DFT results

- YZrZn2 (P4/mmm): MACE-MPA-0 (machine-learned potential) Voigt–Reuss–Hill shear modulus 31.33 GPa, Young's modulus E in the Hill approximation 81.85 GPa, C11 92.70 GPa, C12 59.94 GPa, C13 60.95 GPa, C33 85.24 GPa
- Sn2Pb3Se5S (C2/m, No. 12): r²SCAN near-Fermi-level density of states (DOS, window half-width ≈ 0.4 eV) 0.250 states/eV per atom
- Y4Au3Al (Pmm2, No. 25), Zn-on-Au substitution (Zn_Au) (site 1 of 3), 1 in every 12 substituted: vdW-DF-C09 near-Fermi-level density of states (DOS, window half-width ≈ 0.4 eV) 0.888 states/eV per atom
- aurous iodide (AuI) (Fddd, No. 70), Cl-on-I substitution (Cl_I), 1 in every 16 substituted: DD-r2SCANH theoretical largest spacing between adjacent energy levels near the Fermi level 3.117 eV, theoretical energy of the lowest unoccupied state relative to the highest occupied state 3.117 eV
- Ir4Sb4Te3S (R3, No. 146): r²SCAN average electron effective mass 0.44 m_e
- CsCu5Se3(100) slab (Pmma, No. 51), 5.0 Å thick film: vdW-DF2 (remark: doubtful: the gap is so narrow that the bands may be crossed or inverted) theoretical Eg 0.02 eV; vs experiment: bulk CsCu5Se3 (Pmma): band gap = 1.4 eV (optical absorption)
- Ca2Pd3(100) slab (P4/mbm, No. 127), 14.0 Å thick film: OFR2 near-Fermi-level density of states (DOS, window half-width ≈ 0.2 eV) 0.335 states/eV per atom
- Sc2NbB6 (P6/mmm, No. 191): r²SCAN C33 431.8 GPa, C44 241.5 GPa, Hill-averaged Poisson ratio 0.114, longitudinal sound velocity vl (polycrystalline) 10.77 km s⁻¹, speed of sound (shear waves, polycrystal) 7.107 km s⁻¹, elastic Debye temperature θD 1088 K
- Ba2AgAuAs2 (P-6m2, No. 187): HSE near-Fermi-level density of states (DOS, window half-width ≈ 0.2 eV) 0.015 states/eV per atom
- ScNbB3(001) slab (Cmcm, No. 63), 9.3 Å thick film: r2SCAN+D3(BJ) near-Fermi-level density of states (DOS, window half-width ≈ 0.2 eV) 0.345 states/eV per atom
- K2HgTe2(010) slab (C2/m, No. 12), 14.1 Å thick film: HISS (remark: doubtful: it includes the strain energy of another functional's geometry) surface energy σ 0.11 J/m2
- IrRhPd(10-10) slab (P-3m1, No. 164), 9.4 Å thick film: HSE03 (remark: doubtful: it includes the strain energy of another functional's geometry) surface energy σ 2.31 J/m2
- HfTiPd4Al2(11-20) slab (P-6m2, No. 187), 4.2 Å thick film: GGA-PBEsol near-Fermi-level density of states (DOS, window half-width ≈ 0.2 eV) 0.951 states/eV per atom
- MgZn2SeTe2 (P3m1, No. 156): r²SCAN a 4.289 Å, lattice parameter c 10.58 Å
- K2BrClF2 (Fmm2, No. 42): r²SCAN volume per atom 22.8 A^3/atom
- Ti3Rh2NiGaAl2 (Amm2): HSEsol near-Fermi-level density of states (DOS, window half-width ≈ 0.4 eV) 0.217 states/eV per atom